Simulation summary

Within PBEsol, CdIn2Se4 (I-42m) (+2.4% biaxial strain in the (001) plane) is found to have a volume of 28.6 Å³ per atom.
AlBN₂ (P6̄m2) (at 6 gigapascals) was studied in GW (G₀W₀@LDA), where its computed band gap equals 3.25 eV.
Within PET-OMat-S (machine-learned potential), TiO₂ (titanium dioxide) (Pnma) is found to have a volume of 17.1 Å³ per atom. In the lab, TiO2 (P42/mnm) shows a volume of 10.38 Å³/atom (diffraction).
Within r²SCAN, VCo₂Ge (Fm3̄m) (at 8 gigapascals) is found to have a net moment of 0.75 μB per atom.
Within PBE, Pb₂NbZrO₆ (Fm3̄m) is found to have a lowest optical phonon at the zone centre (negative if imaginary) of -102.2 cm⁻¹.
Within PBE, Ruddlesden-Popper Sr2TiO4 (I4/mmm) (-2% biaxial strain in the (110) plane) (remark: doubtful) is found to have a mean electron mass of 0.62 electron masses.
Ru₂Ni (P4/nmm) was studied in MACE-MPA-0 (machine-learned potential), where its volume equals 13.1 Å³ per atom.
Within WC, RbAgI₂ (P3̄m1) (at 1 gigapascals) is found to have a computed band gap of 2.30 eV.
Within r²SCAN, TaMo7 (C2/m) is found to have a density of states within about 0.2 eV of the Fermi level of 0.508 states/eV per atom.
demicheleite-(Br) (bismuth sulfobromide) (Pnma) was studied in PBE+D3(BJ), where its lattice constant a equals 8.153 Å, its lattice constant b equals 4.054 Å, its lattice constant c equals 9.729 Å, its density equals 6.628 g/cm³ and its mean distance to the nearest neighbour equals 2.769 Å. Measurements on it find a = 8.02, b = 4.01, c = 9.7 Å (diffraction, on the paper's own axes) and a density of 6.83 g/cm³ (298 K, X-ray).
SiS2 (Ibam) (at 8 GPa) was studied in PBEsol+D3, where its volume equals 18.2 Å³ per atom. Experiment gives SiS2 (I-42d) at ambient pressure a volume of 21.34 Å³/atom (diffraction).
Li₂VNbO₆ (Fm3̄m) was studied in revTPSS (remark: doubtful), where its hole mass (harmonic mean over directions) equals 1.629 m_e.
Within PBE+U, Gd₃Pd₄Bi₈ (Pbam) is found to have a volume of 26.5 Å³ per atom.
Within PBE, RuCo2NiSi8 (Pmmm) (+3.6% shear strain between [010] and [100]) is found to have a density of states within about 0.4 eV of the Fermi level of 0.347 states/eV per atom.
ScCdSi (P6̄m2) was studied in PBEsol, where its energy of formation equals -0.35 eV per atom.
Li2TaNbO6 (R-3) was studied in PBEsol, where its hole mass (harmonic mean over directions) equals 1.679 m_e.
MgHf₂O₅ (Cmcm) (under biaxial strain of -1% in the (010) plane) was studied in PBEsol, where its energy relative to the unstrained cell equals 2.434 meV/atom and its mean in-plane stress, positive in tension equals -2.779 GPa.
Within PET-OMat-S (machine-learned potential), Ta4Nb3C7 (R-3m) is found to have a bulk modulus of 302 GPa.
Within r²SCAN, CO₂ (carbon dioxide) (P4₂/mnm) is found to have an energy relative to the P6422 structure of 801.7 meV/atom.
Within SevenNet-0 (machine-learned potential), ordered Sn₁.₅Si₁.₅N₄ (C2) is found to have a bulk modulus of 153 GPa.
HfO₂ (hafnium oxide) (Pa3̄) was studied in PBEsol, where its Poisson's ratio (Hill average) equals 0.317, its longitudinal speed of sound in a polycrystal equals 6.228 km/s, its transverse speed of sound in a polycrystal equals 3.224 km/s and its elastic Debye temperature equals 479.9 K. Measurements on HfO2 (P21/c) find a Debye temperature of 484 K (polycrystal, from elastic constants, from sonic-resonance elastic moduli). Measurements on HfO2 (phase not stated) find a Poisson's ratio of 0.2.
YLuO₃ (P3̄m1) (under biaxial strain of -0.5% in the (0001) plane) was studied in PBEsol, where its lattice constant a equals 3.566 Å, its lattice constant c equals 11.48 Å, its density equals 8.191 g/cm³, its mean distance to the nearest neighbour equals 2.219 Å, its shortest distance from Lu to its first shell of neighbours equals 2.136 Å and its longest distance from Lu to its first shell of neighbours equals 2.486 Å.
Within MACE-MPA-0 (machine-learned potential), ordered Sn₀.₇₅Si₀.₂₅O₂ (R3̄) (under biaxial strain of +0.5% in the (0001) plane) is found to have an energy relative to the unstrained cell of 0.836 meV/atom and a mean in-plane stress, positive in tension of 2.562 GPa.
Zn₂SnGeO₆ (R3) was studied in PBEsol (remark: doubtful: it includes the strain energy of another functional's geometry), where its energy of formation equals -1.59 eV per atom.
Within vdW-DF-C09, ScLuTi₂O₆ (P3̄m1) (under biaxial strain of +2.4% in the (101̄0) plane) is found to have a density of states within about 0.2 eV of the Fermi level of 0.474 states/eV per atom, a spin polarisation near the Fermi level of 48.82 % and a largest spin moment on one atom of 0.370 μB.
Within PBE, Mg₂ZrTiO₆ (P4/mmm) (remark: without LO-TO splitting) is found to have a top optical phonon of 872 cm⁻¹.
Within PBEsol, MgLu2Ga (Fm-3m) is found to have an elastic constant C44 of 64.13 GPa and a Poisson's ratio (Hill average) of 0.267.
BiTe (bismuth monotelluride) (Fm3̄m) was studied in AM05, where its density of states within about 0.2 eV of the Fermi level equals 0.784 states/eV per atom.
orthorhombic barium titanate was studied in GW (G₀W₀@LDA), where its computed smallest direct gap equals 3.900 eV. In experiments on BaTiO3 (tetragonal, P4mm), the smallest direct gap is 3.13 eV (single crystal, 298 K, from k^2 extrapolation, optical absorption edge).
Within PBE, AgAuF₄ (silver tetrafluoroaurate) (I4/mcm) is found to have a density of 6.644 g/cm³, a mean distance to the nearest neighbour of 2.077 Å, a lattice constant a of 5.899 Å, a lattice constant c of 10.94 Å and a mean distance from the Ag site to its 8 nearest neighbours of 2.572 Å. Measurements on AgAuF4 (I4/mcm) find a = 5.791, c = 10.817 Å (diffraction).
Within LDA, CdHg2Zn5Se8 (Pm) (on the lattice of CdHg2Zn5S8) is found to have a mean electron mass of 0.09 electron masses.
LiNbO3-type manganese metastannate (under biaxial strain of -4.5% in the (0001) plane) was studied in PBEsol, where its strain normal to the (0001) plane equals 5.465 %.